Relaxed structures from a DFT study of K on Hf's site in HfS2 (P-3m1)

They can include metastable forms and reference structures, such as a clean host or a free molecule. Learned potentials proposed many of the starting structures, and made any amorphous part.

A periodic cell (Hf17KS36, net moment 1 μB), relaxed in HSE06:
54
Lattice="10.8913 0 0 5.4457 9.4321 0 0 0 11.7602" pbc="T T T"
S 7.259 2.104 1.228
S 3.626 2.093 1.342
S 12.694 5.234 1.33
S 9.183 5.219 1.377
S 5.419 5.265 1.417
S 10.76 2.658 1.477
S 11.419 8.241 1.488
S 13.511 8.274 1.532
S 8.113 8.108 1.576
K 5.398 9.205 1.949
S 1.808 0.996 4.475
S 5.465 1.006 4.466
S 9.107 0.998 4.482
S 3.642 4.177 4.455
S 7.278 4.17 4.453
S 10.908 4.178 4.484
S 5.457 7.311 4.5
S 9.102 7.288 4.519
S 12.722 7.286 4.528
Hf 1.837 3.116 5.879
Hf 5.458 3.118 5.87
Hf 9.088 3.117 5.884
Hf 3.642 6.239 5.941
Hf 7.281 6.244 5.922
Hf 9.093 9.401 5.908
Hf 12.716 9.399 5.92
Hf 10.904 6.248 5.95
Hf 5.459 9.399 5.992
S 3.645 2.072 7.311
S 7.268 2.076 7.313
S 10.909 2.087 7.331
S 5.465 5.195 7.34
S 9.078 5.186 7.347
S 12.73 5.182 7.348
S 10.904 8.367 7.346
S 7.286 8.343 7.357
S 14.53 8.344 7.362
S 5.348 1.143 10.177
S 9.164 1.108 10.229
S 10.92 4.216 10.157
S 12.715 7.321 10.153
S 9.104 7.355 10.227
S 3.615 4.249 10.26
S 7.196 4.336 10.266
S 1.673 1.038 10.412
S 5.404 7.652 10.795
Hf 7.297 0.152 11.304
Hf 3.504 0.109 11.541
Hf 9.042 3.149 11.527
Hf 10.896 6.246 11.584
Hf 12.662 3.134 11.684
Hf 5.433 3.213 11.718
Hf 14.484 6.275 11.663
Hf 7.227 6.385 11.745

A periodic cell (Hf17KS36, charge -1), relaxed in HSE06:
54
Lattice="10.8913 0 0 5.4457 9.4321 0 0 0 11.7602" pbc="T T T"
S 3.679 2.109 1.327
S 7.225 2.093 1.28
S 12.704 5.229 1.316
S 9.101 5.255 1.345
S 5.404 5.315 1.403
S 10.883 2.478 1.517
S 11.362 8.244 1.492
S 8.03 8.25 1.541
S 13.453 8.264 1.549
K 5.296 9.083 1.825
S 7.275 4.175 4.441
S 1.805 1.005 4.461
S 5.465 1.014 4.456
S 9.096 1.006 4.473
S 3.639 4.187 4.452
S 10.901 4.184 4.465
S 5.449 7.311 4.495
S 9.097 7.294 4.493
S 12.719 7.291 4.528
Hf 1.827 3.122 5.866
Hf 5.456 3.124 5.863
Hf 9.088 3.127 5.871
Hf 3.636 6.244 5.947
Hf 7.285 6.25 5.905
Hf 10.895 6.251 5.935
Hf 9.087 9.406 5.887
Hf 12.711 9.405 5.92
Hf 5.458 9.411 5.964
S 3.64 2.076 7.293
S 7.27 2.087 7.304
S 10.901 2.093 7.318
S 5.47 5.202 7.332
S 9.075 5.193 7.339
S 12.717 5.185 7.342
S 7.282 8.349 7.336
S 10.893 8.369 7.332
S 14.53 8.356 7.353
S 5.388 1.182 10.161
S 3.619 4.241 10.245
S 10.907 4.177 10.215
S 12.664 7.329 10.166
S 9.119 7.372 10.222
S 1.762 1.083 10.286
S 9.163 1.109 10.28
S 7.273 4.32 10.313
S 5.388 7.612 10.689
Hf 7.297 0.165 11.319
Hf 3.51 0.138 11.505
Hf 10.859 6.208 11.636
Hf 14.476 6.271 11.602
Hf 9.112 3.12 11.717
Hf 12.645 3.083 11.737
Hf 5.464 3.255 11.692
Hf 7.256 6.429 11.742

A periodic cell (Hf17KS36, charge -2, net moment 1 μB), relaxed in HSE06:
54
Lattice="10.8913 0 0 5.4457 9.4321 0 0 0 11.7602" pbc="T T T"
K 16.287 9.384 0.998
S 9.102 5.241 1.329
S 12.73 5.291 1.339
S 10.96 8.352 1.341
S 3.691 2.118 1.395
S 7.283 2.066 1.371
S 5.442 5.258 1.373
S 13.957 8.042 1.529
S 10.954 2.649 1.575
S 7.786 8.141 1.577
S 1.831 1.034 4.441
S 5.472 1.036 4.439
S 9.099 1.034 4.439
S 3.649 4.184 4.441
S 7.286 4.178 4.437
S 5.465 7.33 4.441
S 10.912 4.192 4.473
S 9.106 7.316 4.471
S 12.719 7.318 4.477
Hf 1.838 3.132 5.876
Hf 5.467 3.134 5.865
Hf 9.098 3.133 5.877
Hf 3.653 6.273 5.883
Hf 7.283 6.271 5.874
Hf 10.913 6.275 5.909
Hf 5.466 9.422 5.887
Hf 9.1 9.424 5.872
Hf 12.726 9.421 5.88
S 3.656 2.086 7.298
S 7.278 2.087 7.301
S 10.913 2.083 7.305
S 5.468 5.223 7.303
S 9.082 5.219 7.314
S 12.742 5.216 7.314
S 7.283 8.371 7.299
S 10.911 8.388 7.312
S 14.545 8.373 7.305
S 10.931 4.18 10.22
S 12.696 7.314 10.174
S 9.099 7.355 10.222
S 5.442 1.08 10.255
S 3.666 4.152 10.252
S 7.303 4.202 10.302
S 1.816 1.03 10.401
S 9.137 1.017 10.389
S 5.465 7.382 10.392
Hf 7.286 0.023 11.575
Hf 3.675 6.276 11.571
Hf 3.598 0.013 11.704
Hf 1.818 3.084 11.7
Hf 9.15 3.096 11.707
Hf 5.491 3.162 11.71
Hf 10.888 6.269 11.667
Hf 7.275 6.351 11.705

A periodic cell (Hf17KS36, charge -3), relaxed in HSE06:
54
Lattice="10.8913 0 0 5.4457 9.4321 0 0 0 11.7602" pbc="T T T"
Hf 3.582 0.004 0.002
Hf 7.319 0.001 0.006
Hf 1.796 3.097 0
Hf 9.102 3.103 0.004
Hf 3.66 6.335 0.009
Hf 7.243 6.328 0.004
Hf 10.901 6.287 0.029
S 9.084 5.242 1.413
S 12.711 5.237 1.413
S 10.894 8.384 1.409
S 3.646 2.105 1.464
S 7.255 2.104 1.467
S 10.896 2.373 1.52
S 5.45 5.225 1.465
S 7.503 8.251 1.521
S 14.298 8.256 1.528
S 1.816 1.046 4.449
S 5.448 1.045 4.444
S 9.077 1.048 4.45
S 3.628 4.197 4.446
S 7.267 4.194 4.444
S 5.448 7.339 4.448
S 10.892 4.197 4.462
S 9.079 7.336 4.459
S 12.705 7.335 4.459
Hf 0 0 5.879
Hf 3.633 0.003 5.881
Hf 7.262 0.002 5.879
Hf 1.818 3.141 5.879
Hf 5.447 3.143 5.872
Hf 9.074 3.143 5.882
Hf 3.634 6.29 5.88
Hf 7.26 6.286 5.877
Hf 10.893 6.291 5.888
S 3.638 2.1 7.302
S 7.256 2.098 7.303
S 10.892 2.095 7.309
S 5.446 5.233 7.3
S 9.072 5.238 7.313
S 12.713 5.236 7.311
S 7.263 8.384 7.307
S 10.892 8.39 7.315
S 14.522 8.386 7.31
S 2.074 1.195 10.223
S 8.816 1.199 10.229
S 5.448 7.027 10.232
S 10.894 4.204 10.302
S 9.094 7.33 10.306
S 12.698 7.331 10.306
S 5.451 1.047 10.356
S 3.637 4.194 10.359
S 7.262 4.191 10.356
K 0.005 0.001 11.714
Hf 5.45 3.139 11.738

A periodic cell (Hf17KS36, charge +1), relaxed in DD-RSH-CAM:
54
Lattice="10.8913 0 0 5.4457 9.4321 0 0 0 11.7602" pbc="T T T"
Hf 9.382 3.066 0.035
Hf 11.03 6.397 0.035
Hf 3.82 6.365 0.122
Hf 5.55 3.114 0.178
Hf 2.076 3.432 0.193
Hf 9.199 9.429 0.436
Hf 7.495 6.368 0.583
S 11.276 1.632 0.946
S 14.837 8.541 1.089
S 7.496 2.176 1.481
S 9.384 5.128 1.549
S 11.174 8.451 1.548
S 5.512 5.225 1.641
S 12.862 5.438 1.579
S 3.752 2.244 1.668
S 7.465 8.38 1.793
S 5.305 1.039 4.414
S 1.756 1.062 4.419
S 8.955 1.058 4.367
S 3.511 4.136 4.432
S 7.158 4.165 4.444
S 5.358 7.28 4.382
S 12.57 7.293 4.412
S 10.804 4.166 4.472
S 8.995 7.314 4.485
Hf 16.239 9.417 5.692
Hf 14.407 6.249 5.795
Hf 12.575 9.414 5.786
Hf 5.33 3.119 5.879
Hf 8.965 3.124 5.874
Hf 12.61 3.126 5.919
Hf 7.163 6.252 5.864
Hf 10.797 6.262 5.922
Hf 8.991 9.416 5.895
S 14.401 8.366 7.175
S 10.778 2.014 7.279
S 3.531 2.07 7.345
S 7.145 2.05 7.258
S 5.316 5.228 7.271
S 8.964 5.206 7.326
S 12.637 5.228 7.324
S 7.122 8.379 7.262
S 10.815 8.386 7.312
K 16.014 9.069 9.466
S 8.533 1.665 10.089
S 6.987 4.575 10.295
S 5.972 6.393 10.318
S 12.883 7.362 10.333
S 3.74 4.15 10.411
S 11.073 4.299 10.416
S 5.32 1.076 10.509
S 9.1 7.45 10.62
S 1.552 1.154 11.027
Hf 7.431 0.073 11.707

A periodic cell (Hf17KS36, net moment 1 μB), relaxed in DD-RSH-CAM:
54
Lattice="10.8913 0 0 5.4457 9.4321 0 0 0 11.7602" pbc="T T T"
S 7.261 2.099 1.226
S 3.625 2.091 1.342
S 12.693 5.235 1.336
S 9.184 5.213 1.38
S 5.418 5.264 1.42
S 10.758 2.658 1.48
S 11.423 8.242 1.493
S 13.509 8.275 1.533
S 8.121 8.108 1.58
K 5.399 9.203 1.955
S 1.808 0.995 4.473
S 5.464 1.005 4.462
S 9.107 0.996 4.48
S 3.642 4.177 4.453
S 7.279 4.171 4.451
S 10.908 4.178 4.479
S 5.456 7.311 4.5
S 9.102 7.288 4.514
S 12.721 7.286 4.523
Hf 1.836 3.116 5.878
Hf 5.459 3.117 5.869
Hf 9.089 3.117 5.882
Hf 3.64 6.238 5.942
Hf 7.283 6.245 5.922
Hf 9.094 9.4 5.907
Hf 12.715 9.398 5.919
Hf 10.904 6.248 5.951
Hf 5.46 9.4 5.994
S 3.646 2.072 7.313
S 7.269 2.076 7.315
S 10.909 2.089 7.335
S 5.466 5.193 7.341
S 9.079 5.185 7.35
S 12.729 5.181 7.353
S 7.289 8.343 7.36
S 14.529 8.344 7.365
S 10.904 8.367 7.35
S 12.714 7.316 10.15
S 5.347 1.144 10.171
S 9.169 1.107 10.223
S 10.921 4.219 10.156
S 9.101 7.352 10.223
S 3.616 4.251 10.257
S 7.193 4.338 10.264
S 1.666 1.038 10.412
S 5.402 7.663 10.801
Hf 7.298 0.149 11.297
Hf 3.505 0.108 11.537
Hf 9.04 3.15 11.521
Hf 10.892 6.249 11.59
Hf 12.665 3.138 11.683
Hf 5.433 3.21 11.718
Hf 14.483 6.276 11.665
Hf 7.225 6.387 11.749

A periodic cell (Hf17KS36, charge -1), relaxed in DD-RSH-CAM:
54
Lattice="10.8913 0 0 5.4457 9.4321 0 0 0 11.7602" pbc="T T T"
S 3.679 2.106 1.328
S 7.225 2.088 1.281
S 12.703 5.231 1.323
S 5.402 5.316 1.403
S 9.1 5.254 1.35
S 10.883 2.476 1.522
S 11.366 8.245 1.495
S 8.036 8.25 1.544
S 13.452 8.265 1.55
K 5.298 9.081 1.83
S 3.639 4.188 4.45
S 7.275 4.176 4.438
S 1.805 1.004 4.458
S 5.466 1.012 4.452
S 9.096 1.003 4.47
S 10.901 4.184 4.46
S 5.448 7.312 4.492
S 9.098 7.294 4.488
S 12.719 7.291 4.523
Hf 1.827 3.121 5.865
Hf 5.456 3.122 5.862
Hf 9.089 3.126 5.87
Hf 3.635 6.245 5.948
Hf 7.285 6.252 5.905
Hf 10.896 6.251 5.935
Hf 9.088 9.406 5.886
Hf 12.711 9.405 5.92
Hf 5.458 9.411 5.966
S 3.64 2.076 7.296
S 7.27 2.086 7.307
S 10.902 2.094 7.322
S 5.47 5.201 7.334
S 9.075 5.192 7.341
S 12.716 5.184 7.346
S 7.284 8.35 7.34
S 10.893 8.369 7.337
S 14.53 8.357 7.358
S 5.388 1.183 10.154
S 3.618 4.241 10.244
S 10.906 4.178 10.215
S 12.662 7.326 10.161
S 9.117 7.369 10.217
S 1.76 1.084 10.283
S 9.168 1.11 10.275
S 7.273 4.321 10.31
S 5.386 7.621 10.694
Hf 7.298 0.164 11.313
Hf 3.512 0.136 11.499
Hf 10.858 6.21 11.64
Hf 14.474 6.273 11.602
Hf 9.111 3.12 11.718
Hf 12.645 3.085 11.739
Hf 5.464 3.253 11.691
Hf 7.255 6.429 11.743

A periodic cell (Hf17KS36, charge -2, net moment 1 μB), relaxed in DD-RSH-CAM:
54
Lattice="10.8913 0 0 5.4457 9.4321 0 0 0 11.7602" pbc="T T T"
K 16.286 9.384 0.997
S 9.102 5.24 1.333
S 12.733 5.292 1.344
S 10.963 8.354 1.347
S 3.69 2.118 1.397
S 7.283 2.063 1.371
S 5.441 5.259 1.372
S 13.956 8.042 1.534
S 10.954 2.649 1.58
S 7.786 8.141 1.582
S 1.831 1.034 4.438
S 5.472 1.035 4.436
S 9.099 1.034 4.437
S 3.649 4.185 4.438
S 7.286 4.179 4.435
S 5.464 7.329 4.438
S 10.912 4.191 4.469
S 9.106 7.316 4.467
S 12.718 7.318 4.473
Hf 1.838 3.132 5.876
Hf 5.466 3.133 5.864
Hf 9.099 3.133 5.878
Hf 3.652 6.274 5.883
Hf 7.284 6.273 5.874
Hf 10.913 6.275 5.909
Hf 5.466 9.422 5.888
Hf 9.099 9.423 5.872
Hf 12.726 9.42 5.88
S 3.656 2.085 7.301
S 7.278 2.087 7.304
S 10.913 2.083 7.308
S 5.468 5.223 7.305
S 9.082 5.219 7.318
S 12.741 5.216 7.318
S 7.283 8.372 7.303
S 10.91 8.388 7.316
S 14.545 8.373 7.308
S 5.441 1.08 10.25
S 3.666 4.151 10.247
S 10.93 4.181 10.219
S 12.694 7.314 10.169
S 9.1 7.354 10.22
S 7.303 4.202 10.298
S 1.813 1.028 10.4
S 9.143 1.014 10.388
S 5.466 7.387 10.391
Hf 7.285 0.023 11.57
Hf 3.674 6.274 11.566
Hf 3.598 0.013 11.704
Hf 1.817 3.085 11.7
Hf 9.15 3.096 11.708
Hf 5.491 3.161 11.708
Hf 10.89 6.27 11.672
Hf 7.276 6.351 11.705

A periodic cell (Hf17KS36, charge -3), relaxed in DD-RSH-CAM:
54
Lattice="10.8913 0 0 5.4457 9.4321 0 0 0 11.7602" pbc="T T T"
Hf 3.583 0.004 0.002
Hf 7.318 0.001 0.006
Hf 1.796 3.098 0
Hf 9.101 3.104 0.004
Hf 3.66 6.335 0.009
Hf 7.244 6.327 0.005
Hf 10.901 6.288 0.031
S 9.084 5.242 1.417
S 12.711 5.237 1.416
S 10.895 8.385 1.414
S 3.647 2.104 1.465
S 7.254 2.104 1.468
S 10.897 2.372 1.522
S 5.45 5.225 1.467
S 7.502 8.251 1.523
S 14.3 8.257 1.53
S 1.815 1.046 4.446
S 5.448 1.045 4.441
S 9.077 1.048 4.446
S 3.628 4.196 4.443
S 7.266 4.194 4.442
S 5.447 7.339 4.445
S 10.892 4.196 4.457
S 9.079 7.337 4.455
S 12.706 7.335 4.455
Hf 0 0 5.879
Hf 3.632 0.003 5.881
Hf 7.262 0.002 5.879
Hf 1.818 3.141 5.879
Hf 5.447 3.143 5.874
Hf 9.075 3.142 5.882
Hf 3.634 6.29 5.88
Hf 7.26 6.287 5.877
Hf 10.893 6.291 5.886
S 3.637 2.099 7.306
S 7.257 2.097 7.307
S 10.892 2.095 7.313
S 5.447 5.234 7.304
S 9.072 5.238 7.316
S 12.713 5.236 7.315
S 7.262 8.384 7.311
S 10.892 8.39 7.317
S 14.523 8.386 7.313
S 2.073 1.194 10.22
S 8.817 1.198 10.226
S 5.448 7.028 10.229
S 10.894 4.204 10.3
S 9.093 7.329 10.304
S 12.698 7.331 10.305
S 5.451 1.047 10.352
S 3.636 4.194 10.355
S 7.262 4.19 10.352
K 0.005 0.001 11.713
Hf 5.449 3.139 11.736

A periodic cell (Hf17KS36, charge +1), relaxed in HSE06:
54
Lattice="10.8913 0 0 5.4457 9.4321 0 0 0 11.7602" pbc="T T T"
Hf 7.248 6.465 0.056
S 11.13 1.906 0.701
S 7.34 2.178 1.155
S 9.16 5.129 1.259
S 12.645 5.307 1.347
S 3.619 2.31 1.351
S 5.385 5.403 1.431
S 11.365 8.329 1.481
S 13.45 8.376 1.474
S 8.05 8.233 1.674
K 5.286 8.954 2.265
S 5.467 0.939 4.429
S 3.651 4.128 4.433
S 7.301 4.128 4.443
S 10.913 4.097 4.413
S 1.8 0.912 4.472
S 9.134 0.931 4.491
S 9.095 7.22 4.499
S 12.754 7.223 4.491
S 5.488 7.223 4.581
Hf 1.843 3.053 5.837
Hf 5.47 3.055 5.832
Hf 9.103 3.06 5.863
Hf 10.922 6.182 5.884
Hf 9.11 9.333 5.89
Hf 12.718 9.335 5.898
Hf 3.644 6.171 5.961
Hf 7.312 6.173 5.967
Hf 5.478 9.338 6.059
S 3.648 2.016 7.286
S 7.272 2.017 7.277
S 10.93 2.049 7.34
S 5.474 5.109 7.338
S 9.131 5.116 7.342
S 12.714 5.11 7.324
S 10.916 8.286 7.317
S 7.323 8.291 7.395
S 14.516 8.282 7.373
S 8.967 1.205 9.985
S 10.954 4.367 10.099
S 12.664 7.387 10.129
S 5.202 1.248 10.209
S 3.735 4.421 10.175
S 7.176 4.466 10.211
S 9.043 7.569 10.292
S 5.425 7.693 10.693
S 1.256 1.159 10.776
Hf 7.213 0.243 11.21
Hf 9.006 3.244 11.332
Hf 12.832 3.515 11.547
Hf 10.812 6.352 11.59
Hf 14.497 6.491 11.637
Hf 3.424 0.226 11.732
Hf 5.467 3.318 11.735

A periodic cell (Hf17KS36, charge +1), relaxed in DD-RSH-CAM:
54
Lattice="10.8913 0 0 5.4457 9.4321 0 0 0 11.7602" pbc="T T T"
Hf 7.247 6.465 0.058
S 11.129 1.901 0.699
S 7.343 2.177 1.153
S 9.16 5.125 1.26
S 3.617 2.311 1.354
S 12.646 5.307 1.351
S 5.383 5.405 1.436
S 11.37 8.331 1.487
S 13.451 8.379 1.478
S 8.059 8.231 1.68
K 5.291 8.951 2.264
S 5.466 0.939 4.426
S 3.65 4.128 4.428
S 7.301 4.128 4.44
S 10.913 4.097 4.407
S 1.799 0.911 4.47
S 9.135 0.93 4.487
S 9.095 7.218 4.498
S 12.754 7.221 4.489
S 5.488 7.223 4.58
Hf 1.842 3.053 5.834
Hf 5.469 3.056 5.83
Hf 9.104 3.06 5.86
Hf 10.922 6.18 5.884
Hf 9.11 9.333 5.891
Hf 12.719 9.334 5.897
Hf 3.644 6.17 5.962
Hf 7.312 6.172 5.97
Hf 5.478 9.338 6.061
S 3.648 2.016 7.288
S 7.272 2.017 7.277
S 10.93 2.05 7.342
S 5.473 5.108 7.342
S 9.132 5.115 7.345
S 12.714 5.109 7.327
S 10.918 8.284 7.319
S 7.324 8.29 7.4
S 14.515 8.281 7.376
S 8.97 1.204 9.978
S 10.954 4.372 10.095
S 12.664 7.386 10.126
S 5.201 1.248 10.207
S 3.736 4.423 10.174
S 7.174 4.468 10.208
S 9.042 7.569 10.289
S 5.425 7.699 10.696
S 1.252 1.159 10.775
Hf 7.215 0.243 11.208
Hf 9.007 3.244 11.327
Hf 12.828 3.516 11.545
Hf 10.811 6.356 11.596
Hf 14.496 6.493 11.639
Hf 3.421 0.227 11.73
Hf 5.465 3.318 11.737
